DFT results

DFT (r2SCAN) predicts that Ge4SSe2Te (space group I-42m) has a volume of 27.8 Å³/atom.

hybrid DFT (HSE06) predicts that cubic GeNSc3 (space group Pm-3m) has a Poisson's ratio (Hill average) of 0.210, a longitudinal speed of sound in a polycrystal of 7.370 km/s, a transverse speed of sound in a polycrystal of 4.464 km/s and an elastic Debye temperature of 578.8 K.

DFT (r2SCAN) predicts that monoclinic Ba2BiLuO6 (space group C2/m) has a mean electron mass of 0.37 m_e.

PBEsol+DMFT predicts that tetragonal Co4InPd5 (space group P4/mmm) has a theoretical band gap of 0.00 eV.

DFT (PBEsol) predicts that tetragonal BiC4Gd4Sb (space group P4/mmm) has a lowest optical phonon at the zone centre (negative if imaginary) of -349.6 cm⁻¹.

DFT (PBEsol) predicts that TiO2 (space group P42/mnm) (on the lattice of SnO2) has a bulk modulus of 88 GPa. In experiments on unstrained TiO2 (rutile, P42/mnm), the bulk modulus is 210 GPa (298 K).

DFT-LDA gives trigonal F6PtRu (space group P312) (remark: doubtful: it includes the strain energy of another functional's geometry) an energy of formation of -1.63 eV/atom.

DFT (PBEsol) predicts that tetragonal FSTb (space group P4/nmm) has a volume of 16.0 Å³/atom. In experiments on FSTb (P4/nmm), the volume is 16.55 Å³/atom (diffraction).

DFT (r2SCAN) gives orthorhombic AgNb3Ta2 (space group Cmmm) an elastic Debye temperature of 269.0 K.

SevenNet-0 (machine-learned potential) predicts that tetragonal Cs2Se4U (space group I4/mmm) (remark: without LO-TO splitting) has a top optical phonon of 235 cm-1.

DFT (PBEsol) predicts that NaLiCrO4 (space group I-4) has a volume of 14.9 Å³/atom.

rVV10 predicts that monoclinic FGaN (space group C2/m) (remark: doubtful) has a mean distance to the nearest neighbour of 1.784 Å, a lattice constant b of 4.973 Å, a lattice constant c of 9.058 Å and a β of the conventional cell of 104.1 °.

DFT-LDA predicts that monoclinic Al4S2Se3 (space group C2/m) (keeping the In4Se3S2 lattice) has a theoretical band gap of 0.00 eV.

LDA (VWN) predicts that rhombohedral SnS2 (stannic sulfide) (space group R-3m) (-2.4% uniaxial deformation along [1-100]) has a theoretical band gap of 0.96 eV. When unstrained SnS2 (2H, P-3m1) is measured, the band gap is 2.2 eV (indirect).

PET-OMat-S (machine-learned potential) gives Y2Ga4AlInN8 (space group Amm2) (remark: without LO-TO splitting) a top optical phonon of 649 cm-1.

DFT-LDA predicts that HgMg2S2Te (space group P3m1) (+1% uniaxial strain along [0001]) has an energy relative to the unstrained cell of 0.450 meV/atom and a uniaxial stress, positive in tension of 0.555 GPa.